{"formula": "Al3Mo2", "sg": "I4/mmm", "case": "-1.2% biaxial strain parallel to (001)", "xc": "OFR2", "mean atomic volume [Å^3/atom]": 14.9}
{"formula": "Hf3SiO", "sg": "Cmcm", "xc": "DFT (PBEsol)", "E_f [eV atom⁻¹]": -1.54}
{"formula": "PdPtCoRu", "sg": "Pmmm", "case": "keeping the FeCoPtPd lattice", "xc": "PBEsol+SOC", "average DOS within approximately ±0.2 eV of the Fermi level [states/eV per atom]": 1.516, "largest on-site spin moment [Bohr magnetons]": 1.366, "maximum absolute local orbital moment [Bohr magnetons]": 0.080}
{"formula": "IrCo3Ti4P4", "sg": "P-43m", "xc": "evGW0@r²SCAN", "energy at which optical absorption first reaches 10 per micrometre [eV]": 2.553, "reflectance at 589 nm [%]": 43.05, "real refractive index (589 nm)": 4.817, "extinction coefficient k at 589 nm": 0.010, "real refractive index (193 nm)": 1.822, "extinction coefficient k at 193 nm": 2.038}
{"formula": "Al6NiIrCu4", "sg": "P4mm", "xc": "DFT (PBEsol)", "E_f [eV atom⁻¹]": -0.40}
{"formula": "SnMg6O8", "sg": "Fm-3m", "xc": "DD-PBE0", "computed band-gap energy [eV]": 6.87}
{"formula": "InKTe", "sg": "Cmcm", "xc": "r2SCAN meta-GGA", "cell parameter a [Å]": 4.410, "cell parameter along the b axis [Å]": 18.74, "lattice parameter c [Å]": 5.371, "volumetric mass density [g/cm^3]": 4.212, "average distance from each atom to its closest neighbor [Å]": 3.139}
{"formula": "CuBS2", "sg": "P21", "case": "uniaxial strain ∥ [001]: +0.75%", "xc": "mBJ", "computed band-gap energy [eV]": 1.50, "expt.": "CuBS2 (I-42d): optical gap = 3.61 eV (at an unstated temperature, by diffuse reflectance, on a powder)"}
{"formula": "Cu4Ti3Nb2", "sg": "P-3m1", "xc": "SevenNet-l3i5 (machine-learned potential)", "mean atomic volume [Å^3/atom]": 15.0}
{"formula": "Ga2In3P4As", "sg": "I-4m2", "case": "pressurized to 3 GPa", "xc": "HSE06 hybrid DFT", "computed lowest direct band-gap energy E_dir [eV]": 1.681}
{"formula": "Ir6Pt", "sg": "C2/m", "xc": "HSE06 hybrid DFT", "average DOS within approximately ±0.2 eV of the Fermi level [states/eV per atom]": 0.678, "G_VRH [GPa]": 227.7, "Young's modulus (Voigt–Reuss–Hill average) [GPa]": 569.1, "Hill-averaged Poisson ratio": 0.250, "longitudinal sound velocity vl (polycrystalline) [km s⁻¹]": 5.492, "transverse sound velocity vt of the polycrystalline aggregate [km s⁻¹]": 3.172}
{"formula": "In4GeSb2Te", "sg": "I-42m", "xc": "BLYP", "computed band-gap energy [eV]": 0.00}
{"formula": "GaCu2Hf2SiAs2", "sg": "P-4m2", "xc": "DFT (PBEsol)", "E_f [eV atom⁻¹]": -0.56}
{"formula": "Ir3Sc4", "sg": "R-3m", "case": "uniaxial strain ∥ [11-20]: +1%", "xc": "PET-OMat-S (machine-learned potential)", "mean atomic volume [Å^3/atom]": 18.9}
{"formula": "Al5NbW2", "sg": "I4/mmm", "xc": "HSE06 hybrid DFT", "remark": "doubtful: it includes the strain energy of another functional's geometry", "E_f [eV atom⁻¹]": -0.16}
{"formula": "α-PbO2-type SnO2", "sg": "Pbcn", "case": "-4.5% biaxial strain in the (100) plane, other dimensions held", "xc": "DSH", "computed band-gap energy [eV]": 5.14, "expt.": "SnO2 (Pbcn): band gap = 3.74 eV (film, optical transmission)"}
{"formula": "NbBiSn2O6", "sg": "R3", "case": "uniaxial strain ∥ [11-20]: +1.5%", "xc": "LC-ωPBE", "computed band-gap energy [eV]": 7.21}
{"formula": "Pt2In", "sg": "P63/mmc", "case": "at 10 GPa", "xc": "r2SCAN meta-GGA", "change in cell volume [%]": -4.584}
{"formula": "AlCu3Ta", "sg": "Cmcm", "xc": "DFT (PBEsol)", "elastic Debye temperature θD [K]": 340.1}
{"formula": "HgRb4P2", "sg": "R-3m", "xc": "PET-OMAD-S (machine-learned potential)", "softest optical mode frequency at q = 0 (negative if unstable) [1/cm]": 34.85}
{"formula": "VTi2Si2C5", "sg": "P3m1", "case": "+1.5% biaxial strain in the (11-20) plane", "xc": "HSE06 hybrid DFT", "computed band-gap energy [eV]": 0.00}
{"formula": "BaSrFe2O6", "sg": "P4/mmm", "case": "+6.75% shear strain between [001] and [100]", "xc": "r2SCAN meta-GGA", "average DOS within approximately ±0.2 eV of the Fermi level [states/eV per atom]": 0.156, "largest on-site spin moment [Bohr magnetons]": 3.373, "energy difference ΔE with respect to the unstrained lattice [meV atom⁻¹]": 19.77, "σ_shear [GPa]": 7.996}
{"formula": "VPbO3", "sg": "P21/m", "case": "ferromagnetic order", "xc": "optB88-vdW", "largest on-site spin moment [Bohr magnetons]": 0.967}
{"formula": "NiIrSi4", "sg": "R-3m", "case": "uniaxial strain ∥ [0001]: -0.8%", "xc": "DFT (PBEsol)", "average DOS within approximately ±0.2 eV of the Fermi level [states/eV per atom]": 0.230, "energy difference ΔE with respect to the unstrained lattice [meV atom⁻¹]": 0.640, "applied uniaxial stress (σ > 0 for tension) [GPa]": -1.705}
{"formula": "Cd3S2Te", "sg": "Cm", "case": "Cm configuration", "xc": "HSE06 hybrid DFT", "cell parameter a [Å]": 7.471, "cell parameter along the b axis [Å]": 12.98, "lattice parameter c [Å]": 4.321, "volumetric mass density [g/cm^3]": 5.141, "average distance from each atom to its closest neighbor [Å]": 2.597}
{"formula": "C6H18B3Cl6N3Ge3", "sg": "R3c", "xc": "SevenNet-0+D3(BJ) (machine-learned potential)", "mean atomic volume [Å^3/atom]": 12.2}
{"formula": "Cs2SrZn2S4", "sg": "C2/m", "xc": "r2SCAN meta-GGA", "softest optical mode frequency at q = 0 (negative if unstable) [1/cm]": 45.12}
{"formula": "SiCl3", "sg": "R-3", "case": "-1.6% biaxial strain parallel to (0001)", "xc": "HSE06+D3", "electron effective mass [m_0]": 1.57}
{"formula": "Mg5Ag3", "sg": "Cmmm", "xc": "DFT-LDA", "remark": "doubtful: it includes the strain energy of another functional's geometry", "E_f [eV atom⁻¹]": -0.19}
{"formula": "A15 V3Ge", "sg": "Pm-3n", "xc": "DFT (PBEsol)", "average DOS within approximately ±0.2 eV of the Fermi level [states/eV per atom]": 1.556}
{"formula": "Sc2In3N5", "sg": "C2/m", "case": "uniaxial strain ∥ [001]: +3%", "xc": "HSE06 hybrid DFT", "computed band-gap energy [eV]": 2.15}
{"formula": "C20H14N2O8", "sg": "P-1", "case": "pressurized to 8 GPa", "xc": "SevenNet-l3i5+D3(BJ) (machine-learned potential)", "softest optical mode frequency at q = 0 (negative if unstable) [1/cm]": 77.23}